Crystal; Space group; System; Method; Remark; Result; experiment
alpha-rhodium(III) oxide; -; -; DFT (PBE); -; atomic volume 10.8 Å³ per atom; -
Ce1 Na1 P2 Se6; P21/c, no. 14; -; PBE0; -; calculated minimum direct band gap 3.74 eV; -
C15 ZrCr2; Fd-3m, no. 227; -; vdW-DF3-opt2; -; net magnetic moment μ 0.00 μB per atom; -
Dy3Ga5O12 garnet; -; -; PBE+D3; of the electrons alone, at long wavelengths; "refractive index n 2.04; linear birefringence 0.000"; -
lanthanum sulfide; Pnma, no. 62; -; r2SCAN+D4; -; "longitudinal wave velocity vl 4.99 km s⁻¹; shear-wave speed 2.69 km s⁻¹; θD 305 K"; Debye temperature = 317 K (α)
FeI2; P-3m1; -; PBE0; -; μ_spin(Fe) 3.65 Bohr magnetons; ordered moment = 3.7 μB (for Fe)
B3 Cr5; I4/mcm, no. 140; -; rev-vdW-DF2; -; μ_spin(Cr) 0.00 Bohr magnetons; -
cubic Laves phase GdPt2; -; -; r2SCAN+D4; -; lattice parameter a 7.654 Å; a = 7.634 Å (diffraction)
B2 TiOs; Pm-3m; -; vdW-DF3-opt2; -; ΔEf -0.72 eV per atom; -
monazite cerium phosphate; -; -; rev-vdW-DF2; -; ΔEf -3.06 eV per atom; formation enthalpy = -1939 kJ/mol (monoclinic)
PbFeO(BO3); Pnma; -; DFT (r2SCAN); -; "single-crystal elastic constant C44 69.7 GPa; single-crystal elastic constant C66 44.7 GPa"; -
crednerite CuMnO2; -; -; vdW-DF3-opt2, Reuss's bound, as under hydrostatic pressure; -; K0 106 GPa; bulk modulus = 116 GPa (monoclinic distorted delafossite, powder, synchrotron XRD in diamond anvil cell)
zircon-type gadolinium vanadate; -; -; PBE0; -; "single-crystal elastic constant C33 318 GPa; single-crystal elastic constant C44 47.0 GPa; single-crystal elastic constant C66 15.4 GPa"; -
CaV2O6; C2/m; -; DFT (LDA); of the electrons alone, at long wavelengths; "refractive index n 2.06; linear birefringence 0.262"; -
trigonal lithium hexafluorozirconate; -; -; vdW-DF3-opt2; -; ΔEf -3.58 eV per atom; -
spinel iron chromium sulfide; -; -; vdW-DF3-opt2; -; "longitudinal wave velocity vl 5.83 km s⁻¹; shear-wave speed 3.11 km s⁻¹; θD 404 K"; Debye temperature = 250 K (cubic spinel, Moessbauer Debye temperature, Moessbauer spectroscopy)
monoclinic sodium antimony disulfide; C2/c, no. 15; -; hybrid DFT (HSE06); -; atomic volume 24.6 Å³ per atom; NaSbS2 (P-1): volume = 23.95 Å³/atom (diffraction)
spinel zinc gallate; -; -; r2SCANh; -; "single-crystal elastic constant C33 281 GPa; single-crystal elastic constant C44 123 GPa; single-crystal elastic constant C66 123 GPa"; -
tetragonal thallium indium ditelluride; -; -; optB86b-vdW; -; atomic volume 32.7 Å³ per atom; volume = 32.38 Å³/atom (diffraction)
tetragonal BiOBr; P4/nmm; -; HSEsol; the highest polar mode's; TO(Γ) frequency 495 1/cm; -
orthorhombic gadolinium aluminate; -; -; r2SCAN0; -; calculated bandgap energy 7.94 eV; optical gap = 7.08 eV (host exciton energy)
siderite (iron carbonate); R-3c, no. 167; r2SCAN-optimized structure; hybrid DFT (HSE06); on the structure from r²SCAN, of the electrons alone, at long wavelengths; "refractive index n 1.80; linear birefringence 0.225"; refractive index = 1.79 (siderite, at 589 nm, mean of principal indices), size of the birefringence = 0.24 (siderite, at 589 nm)
D022 VPt3; -; -; r2SCAN+rVV10; -; atomic volume 14.6 Å³ per atom; volume = 14.36 Å³/atom (diffraction)
perovskite rubidium manganese fluoride; Pm-3m, no. 221; -; revPBE+D3; in its own antiferromagnetic order; net magnetic moment μ 0.00 μB per atom; -
LiGaO2; Pna21; -; BLYP; -; electronic part of the relative permittivity (εel) 3.28; electronic permittivity = 2.931 (along b, ellipsometry)
tetragonal tin monoxide; -; -; vdW-DF3-opt2; -; atomic volume 17.8 Å³ per atom; volume = 17.46 Å³/atom (diffraction)
zinc blende beryllium sulfide; F-43m, no. 216; r2SCAN-optimized structure; CAM-B3LYP; -; calculated bandgap energy 7.12 eV; band gap = 5.5 eV
Ce7Ni3; P63mc; -; r2SCAN+D4; -; ΔEf -0.12 eV per atom; -
Cs1 Hg1 Se3 Y1; Cmcm, no. 63; geometry: r2SCAN-rVV10; HLE17; -; calculated bandgap energy 2.07 eV; optical gap = 2.54 eV (orthorhombic, single crystal, (001) face)
chalcopyrite ZnSiP2; I-42d; -; rVV10; -; K0 83 GPa; bulk modulus = 97.5 GPa (powder)
ε-cobalt monosilicide; -; -; optB88-vdW; -; ΔEf -0.48 eV per atom; formation enthalpy = -100.4 kJ/mol (298 K)
rutile-type nickel fluoride; -; -; HSE06+D3; D3 may have made this false; ΔEf -2.43 eV per atom; formation enthalpy = -667.3 kJ/mol (298 K)